Relaxed structures from a DFT study of S on O's site in SiO2 (P3221)

They can include metastable forms and reference structures, such as a clean host or a free molecule. Learned potentials proposed many of the starting structures, and made any amorphous part.

A periodic cell (47 O, 1 S and 24 Si atoms, charge +3, net moment 1 μB), relaxed in HSE06 with forces of up to 0.25 eV/Å left:
72
Lattice="-4.9196 -8.521 0 -9.8392 0 0 0 0 -10.8317" pbc="T T T"
Si -1.244 -1.999 -10.668
O -7.228 -6.379 -10.409
O -4.706 -1.737 -10.168
Si -6.285 -7.59 -9.952
O -4.783 -7.098 -10.01
O -12.267 -5.905 -9.877
O -7.223 -2.319 -9.854
O -9.76 -1.554 -9.887
O -9.736 -6.776 -9.807
O -2.328 -2.653 -9.688
Si -11.093 -6.54 -8.984
Si -3.794 -2.393 -9.042
Si -8.536 -2.1 -8.991
O -6.678 -8.177 -8.526
O -9.009 -3.599 -8.485
O -4.465 -3.76 -8.42
O -11.535 -7.927 -8.33
O -10.74 -5.497 -7.769
S -7.189 -5.148 -7.783
O -3.608 -1.394 -7.788
O -8.328 -1.23 -7.668
Si -9.844 -4.292 -7.3
Si -2.581 -0.277 -7.271
Si -12.402 -8.493 -7.095
Si -5.234 -4.051 -7.052
O -8.343 -7.602 -6.561
O -13.432 -7.384 -6.558
O -8.347 -5.014 -6.556
O -5.934 -2.813 -6.401
O -10.531 -3.373 -6.245
O -1.55 -0.871 -6.212
O -4.54 -5.052 -6.069
O -6.491 -0.374 -5.886
Si -8.389 -6.455 -5.461
Si -3.747 -6.302 -5.387
Si -10.837 -2.072 -5.302
Si -5.96 -1.72 -5.191
O -12.186 -5.782 -4.816
O -7.052 -6.23 -4.67
O -9.457 -1.601 -4.658
O -9.699 -6.295 -4.629
O -4.482 -1.579 -4.566
O -4.611 -6.866 -4.157
O -2.077 -2.535 -4.205
O -6.97 -2.294 -4.095
Si -11.072 -6.228 -3.747
Si -6.022 -6.588 -3.463
Si -3.506 -2.315 -3.498
Si -8.437 -2.046 -3.488
O -11.363 -7.678 -3.102
O -4.119 -3.695 -2.952
O -8.935 -3.438 -2.861
O -6.523 -7.948 -2.746
O -10.924 -5.119 -2.589
O -6.021 -5.394 -2.399
O -8.389 -0.876 -2.393
O -3.319 -1.354 -2.195
Si -12.269 -8.275 -1.895
Si -5.11 -4.212 -1.776
Si -9.964 -4.085 -1.825
Si -7.605 -8.508 -1.722
O -8.724 -7.437 -1.338
O -13.115 -7.054 -1.291
O -6.035 -3.003 -1.25
O -10.832 -2.89 -1.123
O -9.143 -4.866 -0.671
O -6.436 -0.423 -0.741
O -4.295 -4.795 -0.498
O -1.781 -0.383 -0.267
Si -8.756 -6.327 -0.157
Si -6.113 -1.865 -0.115
Si -3.684 -6.198 -0.006

A periodic cell (47 O, 1 S and 24 Si atoms, charge +2), relaxed in HSE06 with forces of up to 0.21 eV/Å left:
72
Lattice="-4.9196 -8.521 0 -9.8392 0 0 0 0 -10.8317" pbc="T T T"
Si -3.686 -6.197 -10.813
Si -1.272 -1.976 -10.673
O -7.243 -6.411 -10.439
O -4.757 -1.786 -10.123
O -4.798 -7.099 -10.013
Si -6.302 -7.606 -9.947
O -7.307 -2.31 -9.868
O -9.783 -1.473 -9.94
O -9.77 -6.772 -9.831
O -12.286 -5.892 -9.835
O -2.357 -2.631 -9.701
Si -11.098 -6.533 -8.959
Si -3.817 -2.433 -9.007
Si -8.616 -2.088 -8.993
O -6.707 -8.266 -8.568
O -9.244 -3.505 -8.521
O -4.436 -3.807 -8.386
O -11.546 -7.936 -8.338
S -7.026 -5.211 -7.798
O -3.643 -1.41 -7.772
O -10.725 -5.529 -7.733
O -8.368 -1.203 -7.678
Si -9.803 -4.318 -7.284
Si -2.584 -0.314 -7.273
Si -12.424 -8.483 -7.101
Si -5.298 -4.127 -7.052
O -13.425 -7.345 -6.56
O -8.331 -5.042 -6.615
O -8.322 -7.662 -6.519
O -5.93 -2.828 -6.408
O -1.521 -0.966 -6.276
O -10.477 -3.475 -6.138
O -4.443 -4.951 -5.997
O -6.515 -0.383 -5.893
Si -8.339 -6.417 -5.527
Si -3.718 -6.257 -5.383
Si -10.824 -2.124 -5.306
Si -5.962 -1.736 -5.222
O -12.133 -5.816 -4.804
O -7.016 -6.194 -4.698
O -9.632 -6.309 -4.633
O -9.47 -1.589 -4.645
O -4.493 -1.572 -4.573
O -4.581 -6.844 -4.15
O -2.083 -2.53 -4.201
O -6.967 -2.279 -4.097
Si -11 -6.238 -3.756
Si -6.008 -6.565 -3.491
Si -3.515 -2.301 -3.508
Si -8.43 -2.017 -3.491
O -11.303 -7.672 -3.073
O -4.121 -3.671 -2.929
O -6.529 -7.916 -2.764
O -8.917 -3.396 -2.829
O -10.876 -5.114 -2.604
O -6.017 -5.382 -2.41
O -8.372 -0.831 -2.411
O -3.326 -1.329 -2.214
Si -12.234 -8.262 -1.883
Si -5.118 -4.207 -1.766
Si -9.952 -4.065 -1.816
Si -7.617 -8.478 -1.746
O -8.746 -7.41 -1.365
O -13.068 -7.041 -1.259
O -6.061 -3.019 -1.229
O -10.849 -2.89 -1.117
O -9.132 -4.846 -0.663
O -6.424 -0.445 -0.736
O -4.299 -4.802 -0.497
O -1.807 -0.362 -0.295
Si -8.77 -6.318 -0.16
Si -6.153 -1.89 -0.083

A periodic cell (47 O, 1 S and 24 Si atoms, charge +4), relaxed in HSE06 with forces of up to 0.30 eV/Å left:
72
Lattice="-4.9196 -8.521 0 -9.8392 0 0 0 0 -10.8317" pbc="T T T"
Si -3.669 -6.186 -10.784
Si -1.184 -1.943 -10.778
O -7.11 -6.25 -10.421
O -4.747 -1.771 -10.203
O -9.641 -1.633 -10.055
Si -6.451 -7.604 -9.924
O -12.211 -5.93 -9.942
O -9.639 -6.615 -9.844
O -7.175 -2.555 -9.68
O -2.289 -2.44 -9.747
O -4.827 -6.983 -9.41
Si -3.749 -2.302 -9.095
Si -10.987 -6.461 -9.006
Si -8.585 -2.268 -8.987
O -7.016 -8.244 -8.622
O -4.205 -3.777 -8.493
O -11.404 -7.923 -8.442
O -9.116 -3.617 -8.331
O -8.454 -1.09 -7.858
O -10.902 -5.445 -7.78
S -4.945 -6.734 -7.717
O -3.766 -1.408 -7.737
Si -7.372 -0.073 -7.32
Si -2.832 -0.189 -7.215
Si -9.966 -4.295 -7.136
Si -4.703 -3.959 -7.012
O -13.37 -7.126 -6.887
O -8.577 -7.491 -6.593
O -10.934 -3.21 -6.46
O -5.87 -3.082 -6.447
O -1.715 -0.683 -6.188
O -8.972 -4.951 -6.056
O -6.563 -0.548 -6.041
O -3.828 -4.692 -5.928
Si -8.507 -6.352 -5.426
Si -10.982 -1.987 -5.414
Si -13.273 -6.132 -5.327
Si -6.025 -1.895 -5.283
O -11.786 -6.199 -4.862
O -6.964 -6.197 -4.948
O -9.521 -1.597 -4.862
O -4.585 -1.681 -4.607
O -4.521 -6.738 -4.358
O -7.087 -2.372 -4.212
O -2.115 -2.426 -4.203
O -9.4 -6.771 -4.137
Si -6.006 -6.508 -3.696
Si -8.573 -2.093 -3.654
Si -10.866 -6.493 -3.526
Si -3.534 -2.234 -3.488
O -9.104 -3.481 -3.059
O -6.464 -7.852 -2.909
O -11.509 -7.755 -2.781
O -4.042 -3.611 -2.823
O -5.977 -5.332 -2.608
O -10.938 -5.242 -2.505
O -8.548 -0.971 -2.494
O -3.362 -1.172 -2.263
Si -7.552 -8.353 -1.861
Si -10.011 -4.07 -1.893
Si -5.143 -4.215 -1.808
Si -12.512 -8.457 -1.74
O -8.599 -7.266 -1.347
O -6.114 -3.086 -1.22
O -10.916 -2.871 -1.229
O -13.512 -7.377 -0.993
O -9.062 -4.693 -0.724
O -6.736 -0.605 -0.565
O -4.407 -4.908 -0.503
O -1.652 -0.241 -0.355
Si -8.656 -6.136 -0.183
Si -6.205 -2.015 -0.022

A periodic cell (47 O, 1 S and 24 Si atoms, charge +4), relaxed in DD-RSH-CAM with forces of up to 0.20 eV/Å left:
72
Lattice="-4.9196 -8.521 0 -9.8392 0 0 0 0 -10.8317" pbc="T T T"
Si -3.682 -6.265 -10.755
Si -1.185 -1.969 -10.746
O -7.127 -6.325 -10.42
O -4.833 -1.788 -10.173
Si -6.432 -7.646 -9.941
O -9.673 -6.634 -9.912
O -12.255 -6.017 -9.89
O -9.729 -1.627 -9.918
O -7.271 -2.522 -9.779
O -2.371 -2.414 -9.811
O -4.821 -7.064 -9.466
Si -3.79 -2.28 -9.123
Si -10.967 -6.456 -9.024
Si -8.577 -2.216 -8.952
O -7.008 -8.273 -8.649
O -11.309 -7.874 -8.363
O -4.235 -3.708 -8.446
O -9.05 -3.53 -8.229
O -10.832 -5.377 -7.885
O -8.315 -1.047 -7.871
S -4.902 -6.792 -7.785
O -3.745 -1.403 -7.767
Si -2.795 -0.204 -7.251
Si -7.314 -0.003 -7.281
Si -9.927 -4.295 -7.139
O -13.327 -7.133 -6.916
Si -4.628 -3.711 -6.943
O -8.5 -7.527 -6.585
O -10.916 -3.275 -6.426
O -5.765 -2.85 -6.376
O -1.715 -0.771 -6.254
O -8.977 -5.021 -6.098
O -3.943 -4.716 -5.986
O -6.573 -0.425 -5.956
Si -8.54 -6.394 -5.432
Si -13.342 -6.133 -5.393
Si -1.195 -2.04 -5.429
Si -6.043 -1.748 -5.189
O -7.07 -6.22 -4.836
O -11.9 -6.13 -4.847
O -9.631 -1.642 -4.807
O -4.613 -6.76 -4.492
O -4.673 -1.584 -4.408
O -2.251 -2.455 -4.307
O -7.168 -2.3 -4.256
O -9.525 -6.794 -4.234
Si -6.012 -6.528 -3.7
Si -10.929 -6.437 -3.574
Si -8.618 -2.053 -3.649
Si -3.553 -2.222 -3.434
O -9.063 -3.411 -2.977
O -6.419 -7.843 -2.871
O -11.557 -7.657 -2.781
O -4.032 -3.581 -2.759
O -5.866 -5.363 -2.638
O -10.888 -5.181 -2.586
O -8.562 -0.888 -2.564
O -3.208 -1.216 -2.228
Si -9.963 -4.087 -1.882
Si -12.503 -8.446 -1.781
Si -7.469 -8.381 -1.834
Si -5.095 -4.269 -1.784
O -8.547 -7.343 -1.341
O -6.078 -3.19 -1.171
O -10.828 -2.926 -1.139
O -13.467 -7.44 -0.95
O -9.034 -4.8 -0.783
O -6.7 -0.694 -0.717
O -4.379 -4.998 -0.51
O -1.608 -0.281 -0.351
Si -8.643 -6.212 -0.208
Si -6.236 -2.058 -0.066

A periodic cell (47 O, 1 S and 24 Si atoms, charge +3, net moment 1 μB), relaxed in DD-RSH-CAM with forces of up to 0.11 eV/Å left:
72
Lattice="-4.9196 -8.521 0 -9.8392 0 0 0 0 -10.8317" pbc="T T T"
Si -3.703 -6.229 -10.822
Si -1.281 -2.016 -10.653
O -7.297 -6.461 -10.413
O -4.841 -7.113 -10.078
O -4.803 -1.762 -10.117
Si -6.318 -7.628 -9.976
O -9.828 -6.744 -9.888
O -7.323 -2.269 -9.942
O -12.353 -5.935 -9.8
O -9.841 -1.591 -9.825
O -2.413 -2.61 -9.725
Si -11.111 -6.498 -8.985
Si -3.84 -2.361 -9.032
Si -8.561 -2.071 -8.997
O -6.684 -8.193 -8.548
O -4.467 -3.706 -8.366
O -8.961 -3.531 -8.41
O -11.481 -7.848 -8.257
O -10.691 -5.424 -7.847
O -3.628 -1.342 -7.821
S -7.139 -5.18 -7.743
O -8.271 -1.159 -7.74
Si -9.797 -4.276 -7.301
Si -2.555 -0.296 -7.297
Si -12.355 -8.481 -7.091
Si -5.188 -4.057 -7.01
O -8.319 -5.071 -6.594
O -8.235 -7.625 -6.53
O -13.372 -7.423 -6.485
O -5.881 -2.869 -6.312
O -1.536 -0.983 -6.309
O -10.463 -3.431 -6.19
O -4.487 -5.097 -6.107
O -6.458 -0.434 -5.922
Si -8.387 -6.48 -5.465
Si -3.74 -6.322 -5.37
Si -10.858 -2.119 -5.324
Si -5.973 -1.739 -5.165
O -12.216 -5.804 -4.759
O -9.733 -6.315 -4.719
O -7.118 -6.229 -4.605
O -9.543 -1.614 -4.614
O -4.546 -1.586 -4.476
O -2.151 -2.545 -4.294
O -4.671 -6.843 -4.196
O -7.046 -2.258 -4.133
Si -11.043 -6.197 -3.763
Si -6.037 -6.557 -3.458
Si -3.507 -2.312 -3.492
Si -8.474 -1.985 -3.49
O -11.319 -7.603 -3.064
O -4.092 -3.658 -2.891
O -8.921 -3.325 -2.77
O -6.508 -7.872 -2.678
O -10.838 -5.059 -2.672
O -8.365 -0.768 -2.482
O -5.979 -5.351 -2.443
O -3.214 -1.353 -2.234
Si -12.228 -8.249 -1.909
Si -5.086 -4.216 -1.764
Si -9.933 -4.067 -1.817
Si -7.58 -8.509 -1.721
O -8.728 -7.497 -1.327
O -13.034 -7.067 -1.228
O -6.005 -3.043 -1.208
O -10.816 -2.939 -1.054
O -6.417 -0.485 -0.826
O -9.121 -4.923 -0.736
O -4.298 -4.852 -0.521
O -1.781 -0.396 -0.269
Si -8.789 -6.366 -0.186
Si -6.15 -1.885 -0.131

A periodic cell (47 O, 1 S and 24 Si atoms, charge +2), relaxed in DD-RSH-CAM with forces of up to 0.13 eV/Å left:
72
Lattice="-4.9196 -8.521 0 -9.8392 0 0 0 0 -10.8317" pbc="T T T"
Si -3.701 -6.23 -10.799
Si -1.308 -1.998 -10.657
O -7.311 -6.477 -10.419
O -4.855 -7.112 -10.081
O -4.843 -1.793 -10.075
Si -6.332 -7.634 -9.966
O -7.386 -2.26 -9.951
O -9.859 -6.739 -9.907
O -9.857 -1.523 -9.877
O -12.368 -5.925 -9.762
O -2.439 -2.589 -9.73
Si -11.114 -6.495 -8.96
Si -3.862 -2.393 -8.996
Si -8.624 -2.062 -8.998
O -6.706 -8.274 -8.579
O -9.155 -3.464 -8.444
O -11.493 -7.864 -8.269
O -4.446 -3.743 -8.343
O -10.676 -5.464 -7.805
S -6.997 -5.219 -7.774
O -3.656 -1.357 -7.801
O -8.311 -1.139 -7.75
Si -9.75 -4.314 -7.276
Si -2.558 -0.327 -7.293
Si -12.378 -8.475 -7.097
Si -5.267 -4.129 -7.026
O -8.312 -5.092 -6.632
O -8.221 -7.686 -6.486
O -13.368 -7.386 -6.496
O -1.517 -1.06 -6.355
O -5.88 -2.879 -6.321
O -10.415 -3.508 -6.114
O -4.4 -5 -6.047
O -6.489 -0.443 -5.927
Si -8.34 -6.44 -5.531
Si -3.716 -6.276 -5.375
Si -10.849 -2.167 -5.332
Si -5.981 -1.758 -5.194
O -12.168 -5.834 -4.754
O -9.673 -6.33 -4.719
O -7.087 -6.193 -4.631
O -9.561 -1.607 -4.601
O -4.563 -1.584 -4.483
O -2.158 -2.548 -4.297
O -4.642 -6.819 -4.195
O -7.051 -2.252 -4.138
Si -10.98 -6.206 -3.775
Si -6.024 -6.535 -3.486
Si -3.516 -2.298 -3.506
Si -8.471 -1.96 -3.493
O -11.267 -7.592 -3.034
O -4.092 -3.633 -2.869
O -6.511 -7.844 -2.698
O -10.794 -5.051 -2.689
O -8.911 -3.28 -2.73
O -5.969 -5.341 -2.451
O -8.348 -0.726 -2.505
O -3.218 -1.322 -2.262
Si -12.197 -8.239 -1.9
Si -5.085 -4.213 -1.754
Si -9.928 -4.051 -1.806
Si -7.585 -8.48 -1.742
O -8.737 -7.472 -1.345
O -12.993 -7.066 -1.194
O -6.019 -3.062 -1.182
O -10.844 -2.946 -1.047
O -6.407 -0.509 -0.825
O -9.118 -4.908 -0.726
O -4.288 -4.86 -0.525
O -1.8 -0.381 -0.297
Si -8.798 -6.358 -0.182
Si -6.178 -1.906 -0.1

A periodic cell (48 O and 24 Si atoms), relaxed in DD-RSH-CAM with forces of up to 0.30 eV/Å left:
72
Lattice="-4.9196 -8.521 0 -9.8392 0 0 0 0 -10.8317" pbc="T T T"
Si -3.654 -6.256 -10.807
Si -8.57 -6.249 -10.813
Si -6.108 -1.995 -10.813
Si -1.183 -1.98 -10.811
O -12.09 -6.003 -10.103
O -7.179 -5.986 -10.093
O -9.625 -1.724 -10.095
O -4.709 -1.742 -10.101
O -9.626 -6.721 -9.719
O -4.715 -6.706 -9.711
O -7.166 -2.466 -9.721
O -2.246 -2.448 -9.719
Si -11.028 -6.465 -9.011
Si -6.115 -6.449 -9.003
Si -8.565 -2.206 -9.007
Si -3.644 -2.196 -9.008
O -11.512 -7.811 -8.313
O -6.595 -7.788 -8.294
O -9.054 -3.553 -8.319
O -4.118 -3.54 -8.303
O -10.886 -5.334 -7.898
O -5.97 -5.312 -7.901
O -8.413 -1.08 -7.889
O -3.507 -1.059 -7.906
Si -12.411 -8.505 -7.198
Si -7.502 -8.499 -7.197
Si -9.959 -4.244 -7.205
Si -5.034 -4.237 -7.202
O -13.336 -7.426 -6.487
O -8.428 -7.431 -6.472
O -10.874 -3.159 -6.488
O -5.951 -3.153 -6.488
O -9.026 -4.933 -6.116
O -4.105 -4.934 -6.115
O -6.553 -0.665 -6.107
O -1.644 -0.668 -6.112
Si -8.546 -6.267 -5.394
Si -3.625 -6.268 -5.398
Si -6.08 -2.004 -5.393
Si -1.164 -2.005 -5.399
O -12.06 -6.008 -4.703
O -7.136 -6.009 -4.707
O -9.597 -1.75 -4.702
O -4.676 -1.745 -4.696
O -9.595 -6.687 -4.271
O -4.678 -6.706 -4.287
O -7.137 -2.45 -4.29
O -2.217 -2.44 -4.285
Si -11.009 -6.438 -3.585
Si -6.085 -6.45 -3.593
Si -8.541 -2.188 -3.592
Si -3.623 -2.188 -3.586
O -11.483 -7.775 -2.866
O -6.563 -7.79 -2.883
O -9.023 -3.524 -2.878
O -4.097 -3.531 -2.88
O -10.893 -5.279 -2.501
O -5.957 -5.295 -2.504
O -8.411 -1.036 -2.502
O -3.497 -1.035 -2.495
Si -12.418 -8.473 -1.781
Si -7.489 -8.477 -1.784
Si -9.959 -4.209 -1.787
Si -5.033 -4.217 -1.789
O -13.355 -7.398 -1.077
O -8.411 -7.385 -1.086
O -10.875 -3.117 -1.084
O -5.956 -3.122 -1.096
O -9.055 -4.909 -0.681
O -4.126 -4.912 -0.68
O -6.589 -0.646 -0.673
O -1.667 -0.634 -0.669

A periodic cell (47 O, 1 S and 24 Si atoms, charge +4), relaxed in HSE06 with forces of up to 0.17 eV/Å left:
72
Lattice="-4.9196 -8.521 0 -9.8392 0 0 0 0 -10.8317" pbc="T T T"
Si -3.798 -6.248 -10.782
Si -10.935 -2.009 -10.8
O -7.196 -6.394 -10.274
O -4.664 -1.599 -10.198
O -9.634 -1.651 -9.964
Si -6.48 -7.744 -9.859
O -9.765 -6.729 -9.934
O -12.334 -6.005 -9.943
O -2.256 -2.596 -9.857
O -7.105 -2.348 -9.651
O -4.887 -7.091 -9.434
Si -3.717 -2.446 -9.263
Si -11.066 -6.483 -9.044
Si -8.512 -2.21 -8.911
O -4.404 -3.766 -8.608
O -2.176 -0.02 -8.64
O -11.428 -7.892 -8.33
O -8.947 -3.62 -8.308
O -10.905 -5.344 -7.942
S -5.013 -6.663 -7.757
O -8.449 -1.06 -7.748
O -3.603 -1.824 -7.603
Si -12.364 -8.484 -7.192
Si -9.888 -4.335 -7.206
Si -2.772 -0.369 -7.157
Si -4.47 -3.307 -7.054
O -13.436 -7.038 -6.878
O -8.618 -7.726 -6.596
O -10.791 -3.234 -6.47
O -5.828 -2.752 -6.459
O -8.984 -5.147 -6.168
O -3.805 -4.413 -6.103
O -1.645 -0.76 -6.125
O -6.659 -0.351 -5.858
Si -8.6 -6.526 -5.46
Si -3.503 -5.841 -5.436
Si -10.905 -2.077 -5.369
Si -6.022 -1.715 -5.199
O -7.108 -6.34 -4.894
O -11.876 -5.967 -4.9
O -9.491 -1.647 -4.753
O -4.603 -6.435 -4.465
O -4.547 -1.563 -4.543
O -2.128 -2.558 -4.255
O -9.582 -6.902 -4.234
O -7.018 -2.322 -4.127
Si -6.049 -6.426 -3.703
Si -10.999 -6.471 -3.605
Si -8.52 -2.16 -3.573
Si -3.501 -2.245 -3.485
O -9.002 -3.602 -3.066
O -6.317 -7.798 -2.853
O -11.753 -7.712 -2.924
O -4.074 -3.592 -2.811
O -6.095 -5.224 -2.634
O -10.902 -5.296 -2.499
O -8.559 -1.102 -2.355
O -3.179 -1.211 -2.275
Si -7.423 -8.371 -1.862
Si -9.927 -4.164 -1.897
Si -12.573 -8.445 -1.756
Si -5.196 -4.179 -1.804
O -8.526 -7.333 -1.368
O -6.062 -2.993 -1.16
O -10.778 -2.919 -1.249
O -13.618 -7.429 -1.003
O -9.006 -4.789 -0.712
O -6.639 -0.467 -0.633
O -4.496 -4.951 -0.521
O -1.596 -0.319 -0.344
Si -8.677 -6.251 -0.168
Si -6.149 -1.863 -0.017

A periodic cell (48 O and 24 Si atoms), relaxed in HSE06 with forces of up to 0.14 eV/Å left:
72
Lattice="-4.9196 -8.521 0 -9.8392 0 0 0 0 -10.8317" pbc="T T T"
Si -8.573 -6.269 -10.826
Si -3.657 -6.279 -10.827
Si -6.098 -1.997 -10.827
Si -1.196 -2.011 -10.821
O -12.039 -6.038 -10.186
O -7.123 -6.023 -10.171
O -9.589 -1.766 -10.158
O -4.652 -1.754 -10.168
O -9.578 -6.781 -9.671
O -4.661 -6.769 -9.662
O -7.119 -2.502 -9.687
O -2.202 -2.542 -9.676
Si -11.031 -6.532 -9.025
Si -6.116 -6.532 -9.017
Si -8.564 -2.271 -9.02
Si -3.649 -2.283 -9.02
O -11.555 -7.906 -8.373
O -6.648 -7.915 -8.389
O -9.061 -3.659 -8.375
O -4.188 -3.668 -8.405
O -10.95 -5.407 -7.872
O -8.482 -1.163 -7.852
O -6.045 -5.431 -7.841
O -3.558 -1.184 -7.847
Si -10.003 -4.281 -7.221
Si -5.096 -4.288 -7.222
Si -7.55 -0.02 -7.208
Si -2.636 -0.026 -7.216
O -8.502 -7.422 -6.555
O -10.927 -3.137 -6.568
O -6.021 -3.143 -6.571
O -13.41 -7.416 -6.547
O -9.075 -4.919 -6.066
O -4.141 -4.902 -6.078
O -6.599 -0.646 -6.064
O -1.68 -0.637 -6.069
Si -8.558 -6.29 -5.408
Si -3.627 -6.274 -5.412
Si -6.087 -2.025 -5.414
Si -1.165 -2.014 -5.414
O -7.096 -6.062 -4.774
O -12.007 -6.03 -4.782
O -9.554 -1.774 -4.76
O -4.634 -1.782 -4.77
O -7.096 -2.516 -4.256
O -2.174 -2.505 -4.256
O -9.556 -6.766 -4.233
O -4.629 -6.74 -4.234
Si -11.017 -6.518 -3.605
Si -6.089 -6.517 -3.599
Si -8.546 -2.273 -3.604
Si -3.626 -2.26 -3.609
O -11.548 -7.891 -2.957
O -9.065 -3.652 -2.956
O -6.579 -7.896 -2.924
O -4.129 -3.634 -2.942
O -10.955 -5.391 -2.453
O -6.041 -5.368 -2.467
O -3.555 -1.118 -2.473
O -8.47 -1.156 -2.444
Si -7.546 -8.517 -1.792
Si -10.014 -4.26 -1.802
Si -5.088 -4.254 -1.804
Si -7.551 -0.004 -1.798
O -8.488 -7.375 -1.164
O -10.94 -3.105 -1.173
O -6.015 -3.109 -1.159
O -13.426 -7.405 -1.147
O -9.103 -4.89 -0.63
O -4.175 -4.904 -0.646
O -6.609 -0.614 -0.639
O -1.728 -0.629 -0.615
